Simulation summary

We ran EAM (force field) on TaMo in Cmmm (+1.2% shear strain between [100] and [010]) (remark: without LO-TO splitting) and found that its maximum zone-center phonon frequency (no LO-TO splitting) is 224 cm^-1. Experimentally, ZnS (F-43m) has a highest zone-centre phonon of 277.5 cm⁻¹ (16 K, Raman scattering). When zinc monosulfide in No. 180 is calculated with DFT-PBEsol (remark: without LO-TO splitting), the maximum zone-center phonon frequency (no LO-TO splitting) is 336 cm^-1. When L10 NiPt in P4/mmm is calculated with DFT-PBE (remark: without LO-TO splitting), the maximum zone-center phonon frequency (no LO-TO splitting) is 230 cm^-1. We ran PET-OMat-S (machine-learned potential) on ZrPtCo5Ge6 in No. 35 (remark: without LO-TO splitting) and found that its maximum zone-center phonon frequency (no LO-TO splitting) is 336 cm^-1. When unstrained Cs2TeCl6 (Fm-3m) is measured, the highest zone-centre phonon is 289 cm⁻¹ (single crystal, Raman). We ran DFT (LDA) on cesium hexachlorotellurate(IV) in No. 225 (on the lattice of Rb2TeCl6) (remark: without LO-TO splitting) and found that its maximum zone-center phonon frequency (no LO-TO splitting) is 293 cm^-1. When BaF2 (Fm-3m) is measured, the highest zone-centre phonon is 240.9 cm⁻¹ (fluorite, single crystal, 300 K, Raman spectroscopy). We ran DFT-PBE on cubic BaF2 in Fm-3m (remark: without LO-TO splitting) and found that its maximum zone-center phonon frequency (no LO-TO splitting) is 230 cm^-1. We ran DFT-r2SCAN on TiTaRu2 in No. 225 (at 3 GPa) (remark: without LO-TO splitting) and found that its maximum zone-center phonon frequency (no LO-TO splitting) is 228 cm^-1. We ran DFT-r2SCAN on GeSO3 in No. 11 (remark: without LO-TO splitting) and found that its maximum zone-center phonon frequency (no LO-TO splitting) is 939 cm^-1. When titanium orthosilicate in No. 65 (+4.5% uniaxial strain along [001], other dimensions held) is calculated with DFT-PBEsol (remark: without LO-TO splitting), the maximum zone-center phonon frequency (no LO-TO splitting) is 807 cm^-1. As measured, unstrained TiO2 (rutile, P42/mnm) has a highest zone-centre phonon of 826 cm⁻¹ (Raman-active B2g mode). We ran DFT-PBEsol on titanium(IV) oxide in No. 137 (on the lattice of ZrO2) (remark: without LO-TO splitting) and found that its maximum zone-center phonon frequency (no LO-TO splitting) is 567 cm^-1. When SnC2O6 in No. 5 is calculated with DFT-PBEsol (remark: without LO-TO splitting), the maximum zone-center phonon frequency (no LO-TO splitting) is 1124 cm^-1. When Mg3InAlO6 in No. 160 is calculated with SevenNet-l3i5 (machine-learned potential) (remark: without LO-TO splitting), the maximum zone-center phonon frequency (no LO-TO splitting) is 691 cm^-1. When TiSi3C4 in No. 160 is calculated with PET-OMAD-S+D3(BJ) (machine-learned potential) (remark: without LO-TO splitting), the maximum zone-center phonon frequency (no LO-TO splitting) is 875 cm^-1. We ran DFT-PBEsol on lead zirconate titanate 50/50 in No. 99 (remark: without LO-TO splitting) and found that its maximum zone-center phonon frequency (no LO-TO splitting) is 783 cm^-1. We ran rev-vdW-DF2 on ordered Si0.5Ge0.5C in No. 187 (-0.75% biaxial strain in the (10-10) plane) (remark: without LO-TO splitting) and found that its maximum zone-center phonon frequency (no LO-TO splitting) is 921 cm^-1. We ran DFT-PBE on CdZn3S2Se2 in No. 156 (on the lattice of MgZn3S2Se2) (remark: without LO-TO splitting) and found that its maximum zone-center phonon frequency (no LO-TO splitting) is 316 cm^-1. When MgAg2SiS4 in No. 31 is calculated with DFT-PBE (remark: without LO-TO splitting), the maximum zone-center phonon frequency (no LO-TO splitting) is 506 cm^-1. We ran DFT-PBE on CoAl in P213 (remark: without LO-TO splitting) and found that its maximum zone-center phonon frequency (no LO-TO splitting) is 403 cm^-1. We ran DFT (LDA) on β-Pd3Mg in Pm-3m (remark: without LO-TO splitting) and found that its maximum zone-center phonon frequency (no LO-TO splitting) is 278 cm^-1. We ran DFT-PBE on ordered Ga0.5Al0.5N in No. 156 (+1% biaxial strain in the (0001) plane) (remark: without LO-TO splitting) and found that its maximum zone-center phonon frequency (no LO-TO splitting) is 743 cm^-1. We ran MACE-MPA-0 (machine-learned potential) on SnGeSiO6 in No. 3 (remark: without LO-TO splitting) and found that its maximum zone-center phonon frequency (no LO-TO splitting) is 1029 cm^-1. We ran EAM (force field) on Mo3Al5 in No. 123 (remark: without LO-TO splitting) and found that its maximum zone-center phonon frequency (no LO-TO splitting) is 270 cm^-1. Experimentally, unstrained Sb (rhombohedral beta-phase (grey arsenic type), R-3m) has a highest zone-centre phonon of 149.2 cm⁻¹ (Raman spectroscopy). We ran DFT-PBEsol on gray antimony (Sb) (-2% biaxial strain in the (0001) plane) (remark: without LO-TO splitting) and found that its maximum zone-center phonon frequency (no LO-TO splitting) is 134 cm^-1. When MgAl2 in P-3m1 (on the lattice of CdAl2) is calculated with DFT-PBEsol (remark: without LO-TO splitting), the maximum zone-center phonon frequency (no LO-TO splitting) is 255 cm^-1.